{"compound": "rhombohedral SrAl₂HfO₆", "space_group": "#155", "method": "RPBE", "electron band mass [m₀]": 0.61}
{"compound": "rhombohedral GaAlO₃", "space_group": "#161", "system": "+1% biaxial strain in the (0001) plane", "method": "LDA", "cell parameter a [Å]": 4.899, "c [Å]": 13.01, "theoretical density [g/cm³]": 5.333, "mean nearest-neighbour distance [Å]": 1.882, "minimum first-shell coordination distance d_min of O [Å]": 1.874, "distance from O to its farthest first-shell neighbor [Å]": 2.081}
{"compound": "SnGe", "space_group": "R3m", "system": "+2% biaxial strain in the (0001) plane", "method": "MACE-MPA-0 (machine-learned potential)", "strain energy Es [meV per atom]": 5.310, "mean in-plane stress (negative in compression) [GPa]": 1.398}
{"compound": "trigonal WMo₃Se₆Te₂", "space_group": "#156", "system": "-1% uniaxial strain along [1-100]", "method": "rev-vdW-DF2", "average transverse strain [%]": 0.205}
{"compound": "β-cristobalite silica", "space_group": "#227", "system": "+1% biaxial strain in the (110) plane", "method": "HSE06", "calculated energy gap [eV]": 7.02, "experimental value": "unstrained SiO2 (amorphous, fused silica): band gap = 8.9 eV"}
{"compound": "cubic magnesium telluride", "space_group": "#216", "system": "at 3 GPa", "method": "r²SCAN+SOC", "calculated energy gap [eV]": 2.87, "experimental value": "MgTe (F-43m) at ambient pressure: band gap = 3.6 eV"}
{"compound": "EuPbTi2O6", "space_group": "I-42m", "method": "HSE06", "largest local spin magnetic moment μ_spin [μB]": 6.691}
{"compound": "trigonal SrGaGeH", "space_group": "#156", "method": "PBEsol", "cell parameter a [Å]": 4.214, "c [Å]": 4.885, "theoretical density [g/cm³]": 5.106}